Computed values

In experiments on CuNb3O8 (P21/c), a = 7.536 Å (powder X-ray diffraction, on the paper's own axes). Calculations on CuNb$_{3}$O$_{8}$ (space group P2$_{1}$/c) with HSEsol yield a cell length a of 7.479 Å, a unit-cell parameter b of 5.007 Å, a lattice parameter c of 15.264 Å and an angle β between lattice vectors a and c of 107.29 °.
Experiment gives CsCl (Pm-3m) a bulk modulus of 18.2 GPa (CsCl type). Calculations on α-CsCl (space group Pm-3m) with optB86b-vdW yield a bulk modulus K of 20 GPa.
With AM05, we obtain for B3 BeTe a volume of 22 Å^3/atom.
Measurements on EuCdGeS4 (Ama2) find a band gap of 2.5 eV. Calculations on EuCdGeS4 (space group Ama2) with r2SCAN+D3 yield a calculated E$_{gap}$ of 0.4 eV.
With an optimally tuned hybrid with spin-orbit coupling, we obtain for Tl$_{4}$Nb$_{2}$S$_{11}$ (space group P$\bar{1}$) (on the r2SCAN+rVV10 structure) a calculated minimum direct energy gap of 2.03 eV.
In experiments on Cs2CdSn3Se8 (P212121), the band gap is 2.16 eV (orthorhombic). With r2SCAN0, we obtain for Cs$_{2}$CdSn$_{3}$Se$_{8}$ (space group P2$_{1}$2$_{1}$2$_{1}$) (on the r2SCAN+rVV10 structure) a calculated E$_{gap}$ of 2.9 eV.
In experiments on FeF2 (amorphous), the saturation moment per atom is 1.3 μB (film, approximate; saturated at high field, below 21 K, magnetization). With revPBE, we obtain for rutile FeF2 (space group P42/mnm) (remark: in its own antiferromagnetic order) a net magnetization of 0.0 Bohr magnetons per atom.
In experiments on MnS2 (Pa-3), the band gap is 2.0 eV (approximate value quoted from Zhou et al.). With PBE0, we obtain for hauerite (MnS$_{2}$) a calculated E$_{gap}$ of 3.1 eV.
Calculations on Sr$_{5}$Nb$_{4}$O$_{15}$ (space group P$\bar{3}$c1) with DFT (r2SCAN) (remark: of the electrons alone, at long wavelengths) yield a refractive index (RI) of 2.12 and an optical anisotropy Δn of 0.139.
In experiments on ScCo2 (Fd-3m), the formation enthalpy is -97.5 kJ/mol (give or take 0.022, by direct synthesis calorimetry). With PET-OMat (a learned potential that was trained on PBE), at its own relaxed structure and not DFT's, we obtain for ScCo2 (space group Fd-3m) a formation energy from the elements of -0.4 eV per atom.
As measured, ZrSiS (P4/nmm) has a bulk modulus of 141 GPa (tetragonal PbFCl-type, high-pressure synchrotron XRD). Calculations on ZrSiS (space group P4/nmm) with vdW-DF3-opt2 yield a bulk modulus K of 136 GPa.
With vdW-DF-cx, we obtain for langasite-type Ca$_{3}$Ga$_{3}$TaSi$_{2}$O$_{14}$ a bulk modulus K of 108 GPa.
In experiments on BaZn2As2 (Pnma), the volume is 23.19 Å³/atom (diffraction). With DFT (r2SCAN), we obtain for α-BaZn$_{2}$As$_{2}$ a volume of 23 Å^3/atom.
Measurements on VOCl (Pmmn) find a volume of 16.44 Å³/atom (diffraction). Calculations on VOCl (space group Pmmn) with PBE+U yield a volume of 19 Å^3/atom.
When BiSBr (Pnma) is measured, the smallest direct gap is 2.03 eV (film, photothermal deflection spectroscopy). Calculations on demicheleite-(Br) (BiSBr) (space group Pnma) with PBE0 yield a calculated minimum direct energy gap of 3.42 eV.
When Tl3AsSe3 (R3m) is measured, the band gap is 1.3 eV. With PBE0, we obtain for Tl$_{3}$AsSe$_{3}$ (space group R3m) (on the r2SCAN+rVV10 structure) a calculated E$_{gap}$ of 1.6 eV.